Q: What does PBEsol+D3 give for rutile MgF2 (-3% (001) biaxial strain)?
A: The mean atomic volume is 10.4 Å³/atom.
Experimentally, unstrained MgF2 (P42/mnm) has a volume of 10.87 Å³/atom (diffraction).

Q: What does DFT-HSE06 give for ZnAg2Ba2O2S2 in I4/mmm, tetragonal?
A: The mean atomic volume is 19.0 Å³/atom.

Task: estimate the DFT-r2SCAN result for AlGa2B2P5 in R3m, rhombohedral (ε_[0001] = -2%, uniaxial).
Answer: mean atomic volume 16.6 Å³/atom

Q: What does DFT-r2SCAN give for Bi2O2Te in I4/mmm?
A: The mean atomic volume is 20.4 Å³/atom.

Task: estimate the r2SCAN+D3(BJ) result for S in P21/c, monoclinic (under 3 GPa pressure).
Answer: mean atomic volume 21.5 Å³/atom
In experiments on S (Fddd) at ambient pressure, the volume is 25.76 Å³/atom (298 K, diffraction).

Task: estimate the DFT-PBEsol result for BaCu3O4 in Cmmm (-0.75% uniaxial strain along [100]).
Answer: mean atomic volume 14.7 Å³/atom
As measured, unstrained BaCu3O4 (Cmmm) has a volume of 14.97 Å³/atom (diffraction).

Task: estimate the PET-OMat-S (machine-learned potential) result for GaAlYN3 in Imm2, orthorhombic.
Answer: mean atomic volume 11.2 Å³/atom

Task: estimate the DFT (LDA) result for NbPbNO2 in P4/mmm, tetragonal (under 6 GPa pressure).
Answer: mean atomic volume 12.6 Å³/atom

Task: estimate the PET-MAD-S 1.6+D3(BJ) (machine-learned potential) result for Rn in Im-3m, cubic (under 1.5 GPa pressure).
Answer: mean atomic volume 54.8 Å³/atom

Task: estimate the vdW-DF-cx result for Ba4SbTe2Cl in I4/mmm, tetragonal.
Answer: mean atomic volume 40.8 Å³/atom

Q: What does DFT-HSE06 give for Rh2CuAl4 in I4/mmm?
A: The mean atomic volume is 14.3 Å³/atom.

Task: estimate the DFT-HSE06 result for B2PN in I-42d, tetragonal.
Answer: mean atomic volume 8.5 Å³/atom

Task: estimate the DFT-r2SCAN result for AlCu7 in Fm-3m, cubic.
Answer: mean atomic volume 11.8 Å³/atom

Task: estimate the DFT-PBEsol result for Ni14PtFe in Amm2, orthorhombic.
Answer: mean atomic volume 10.8 Å³/atom

Q: What does DFT-HSE06 give for AlSn5Co6 in Cmmm, orthorhombic (ferromagnetic configuration) (remark: doubtful: it relaxed to a cell whose proportions differ from the given one's by over 8%)?
A: The mean atomic volume is 15.0 Å³/atom.

Task: estimate the SevenNet-0 (machine-learned potential) result for SnCr2NiO6 in R3, rhombohedral.
Answer: mean atomic volume 10.9 Å³/atom

Q: What does DFT-PBEsol give for Pb4GeSi7 in P3m1, trigonal (under 8 GPa pressure) (remark: doubtful: it relaxed to a cell whose proportions differ from the given one's by over 8%)?
A: The mean atomic volume is 22.4 Å³/atom.

Q: What does MACE-MPA-0 (machine-learned potential) give for BaNi3 in R-3m (+3% biaxial strain in the (0001) plane)?
A: The mean atomic volume is 21.2 Å³/atom.

Q: What does r2SCAN+D4 give for C7H8S in P21 (+1.2% biaxial strain in the (010) plane)?
A: The mean atomic volume is 10.4 Å³/atom.

Q: What does DFT-r2SCAN give for Al5In2As4Sb3 in R3m, rhombohedral?
A: The mean atomic volume is 27.1 Å³/atom.

Q: What does PET-MAD-S 1.6 (machine-learned potential) give for Al3Ga2In2As7 in R3m, rhombohedral?
A: The mean atomic volume is 24.4 Å³/atom.

Q: What does SevenNet-0 (machine-learned potential) give for Pd3Si4 in C2/m (+1% biaxial strain in the (100) plane)?
A: The mean atomic volume is 16.2 Å³/atom.

Task: estimate the PET-MAD-S 1.6 (machine-learned potential) result for Ag2ScO4 in I41/a, tetragonal (ε_[001] = -1.5%, uniaxial).
Answer: mean atomic volume 11.4 Å³/atom

Q: What does PET-MAD-S 1.6 (machine-learned potential) give for CuLi2SbS4 in Pc, monoclinic?
A: The mean atomic volume is 21.0 Å³/atom.